Calculated properties

With r2SCAN, we obtain for Ta3Zn3N (Fd-3m) a mean atomic volume of 13.8 Å³ per atom.
Calculations on orthorhombic scandium iron selenide (Sc4FeSe) (Pnma, orthorhombic) with r2SCAN yield a mean atomic volume of 20.4 Å³ per atom.
With r2SCAN, we obtain for Ta2Nb5Cr (Pbam) a mean atomic volume of 17.6 Å³ per atom.
Calculations on Sc7Zr2 (P-31m) with r2SCAN yield a mean atomic volume of 24.4 Å³ per atom.
Calculations on Pb3IrO7 (Cmcm) with r2SCAN yield a mean atomic volume of 13.5 Å³ per atom.
With r2SCAN, we obtain for YRuAl3 (Pm-3m) a mean atomic volume of 17.6 Å³ per atom.
Calculations on tetragonal barium manganese sulfide (BaMnS2) (P4/nmm, tetragonal) with r2SCAN+rVV10 yield a mean atomic volume of 24.5 Å³ per atom.
With r2SCAN, we obtain for orthorhombic thallium nickel protactinium sulfide (TlNiPaS3) (Cmcm, orthorhombic) a mean atomic volume of 23.1 Å³ per atom.
Calculations on monoclinic Cu2AgTeO6 (C2/c, monoclinic) with r2SCAN yield a mean atomic volume of 13.6 Å³ per atom.
Calculations on BaSr2Zn (I4/mmm) with r2SCAN yield a mean atomic volume of 44.3 Å³ per atom.
Calculations on monoclinic PmSeO3F (P2_1/m, monoclinic) with r2SCAN yield a mean atomic volume of 18.1 Å³ per atom.
With r2SCAN, we obtain for orthorhombic Y-Co-Zn compound Y3CoZn2 (Pnma, orthorhombic) a mean atomic volume of 21.9 Å³ per atom.
With r2SCAN+rVV10, we obtain for monoclinic C12H22BN (P2_1, monoclinic) a mean atomic volume of 7.3 Å³ per atom.
With r2SCAN, we obtain for Zr4InSi (P4/mcc) a mean atomic volume of 21.2 Å³ per atom.
Calculations on HoMn2Si2 (I4/mmm) with r2SCAN yield a mean atomic volume of 15.6 Å³ per atom. Experiment gives it a volume of 15.93 Å³/atom (diffraction).
Calculations on herderite (CaBePO4F) with r2SCAN yield a mean atomic volume of 11.1 Å³ per atom. As measured, CaBePO4F (P21/c) has a volume of 11.29 Å³/atom (diffraction).